Formula  Space group  Case  Method  Remark  Result  experimental value
barium zirconium borate  R-3, #148  -  DFT (PBE)  -  E_form -2.94 eV per atom  -
filled skutterudite Fe4P12Y  -  -  r2SCAN meta-GGA  -  compression modulus 166 GPa  bulk modulus = 144 GPa (synchrotron powder XRD in diamond anvil cell to 10 GPa)
F12Fe2Mn3  R-3, #148  -  r2SCAN+U  -  maximum local moment m_max 4.24 μB; μ_0M 0.27 T; energy gain of the FM state over the most stable alternative spin configuration -97 meV per magnetic atom  -
C3Sb2Ta4  P-3m1, #164  no spin  r2SCAN+rVV10  -  computed E_gap 0.00 eV  -
CrGaLiO7V  P1, #1  -  r2SCAN+U  the magnetic order is undecided  magnetic moment per atom 0.09 μB/atom  -
demicheleite-(Cl) (bismuth sulfochloride)  -  -  HSE06 hybrid DFT  -  computed E_gap 2.56 eV  band gap = 1.89 eV (experimental value quoted from Springer Materials)
Cs2F6LiSc  Fm-3m, #225  -  HSE06 hybrid DFT  -  computed E_gap 9.21 eV  -
Ag2F11Li4  P-1, #2  -  r2SCAN meta-GGA  -  cell volume per atom 11.9 Å^3/atom  -
K6Mn9Te4O24  P-1  -  r2SCAN+U  -  crystal density 4.24 g/cm3; formation energy ΔE_cp relative to the most competing phases 81 meV/atom  -
I3RbV  P63/mmc, #194  -  r2SCAN meta-GGA  -  crystal density 4.44 g/cm3; formation energy ΔE_cp relative to the most competing phases 4 meV/atom; cohesive energy 3.05 eV per atom  -
BrClSr  P3m1, #156  -  r2SCAN+rVV10  -  cell volume per atom 33.8 Å^3/atom  -
BrEu2HO  Cmme, #67  -  r2SCAN meta-GGA  -  maximum local moment m_max 6.60 μB; μ_0M 1.56 T; abs(P(E_F)) 100 %; energy gain of the FM state over the most stable alternative spin configuration 10 meV per magnetic atom  -
RbPtBi  P213  -  DFT (PBEsol)  -  magnetic moment per atom 0.00 μB/atom  -
CScTc3  Pm-3m, #221  -  r2SCAN meta-GGA  -  magnetic moment per atom 0.47 μB/atom  -
AsAuCsSe3  C2/m, #12  -  r2SCAN+rVV10  the crystal is unstable  negative of the reaction energy for O2 uptake 4.36 eV per molecule  -
molybdenum mononitride  P63mc, #186  no spin  r2SCAN meta-GGA  -  cell volume per atom 10.8 Å^3/atom  -
H3Ru8  P-3m1, #164  no spin  DFT (PBE)  -  compression modulus 298 GPa  -
zinc selenide  -  -  r2SCAN meta-GGA  -  compression modulus 65 GPa  bulk modulus = 62.5 GPa
Cl5I3N6Zr6  P1, #1  -  r2SCAN+rVV10  -  E_form -1.87 eV per atom  -
indium oxyfluoride  Fddd, #70  -  DFT (PBE)  -  cell volume per atom 13.2 Å^3/atom  volume = 12.48 Å³/atom (diffraction)
manganese(II) oxide  P63/mmc, #194  -  r2SCAN+U  -  altermagnetic (AM) stabilisation energy ΔE = min(E_non-AM) − min(E_AM) 0.2 meV per magnetic atom  -
CuMoTi2Zr2  P4/mmm, #123  -  r2SCAN meta-GGA  -  crystal density 6.83 g/cm3; formation energy ΔE_cp relative to the most competing phases 55 meV/atom; cohesive energy 5.10 eV per atom; DOS at the Fermi level 1.28 per eV per atom  -
Na2OsTaO6  P21/c  -  HSE06 hybrid DFT  -  bandgap calculated with the HSE06 hybrid functional 1.07 eV  -
lead sesquioxide  P6322, #182  -  r2SCAN meta-GGA  -  crystal density 8.48 g/cm3; formation energy ΔE_cp relative to the most competing phases 31 meV/atom; cohesive energy 3.91 eV per atom  Pb2O3 (P21/c): density = 10.05 g/cm³ (298 K)
H4SbV3  P4/mmm, #123  -  r2SCAN meta-GGA  -  maximum local moment m_max 1.67 μB; μ_0M 0.46 T; abs(P(E_F)) 13 %  -
LiPbPd  Cmcm, #63  -  r2SCAN meta-GGA  -  E_form -0.44 eV per atom  -
tin  P-3m1, #164  -  the learned potential PET-MAD, at its own relaxed structure and not DFT's  -  volume of the structure optimised with an ML potential alone 35.46 Å^3/atom; formation energy after relaxation with a machine-learned potential only 0.093 eV per atom; energy above hull after MLIP-only relaxation 93 meV/atom  -
BiCd2O6Tl  R3, #146  -  r2SCAN meta-GGA  -  magnetic moment per atom 0.00 μB/atom  -
Ag2F6LiRh  R-3, #148  -  r2SCAN meta-GGA  -  crystal density 6.04 g/cm3; cohesive energy 3.67 eV per atom  -
manganese(III) oxide  Fdd2, #43  -  r2SCAN+rVV10  -  cell volume per atom 9.8 Å^3/atom  Mn2O3 (Ia-3): volume = 10.44 Å³/atom (diffraction)
Br5InNa4  I4/m, #87  -  HSEsol  -  E_form -1.48 eV per atom  -
CCl2NP  Pnma, #62  -  r2SCAN+D4  -  E_form -0.13 eV per atom  -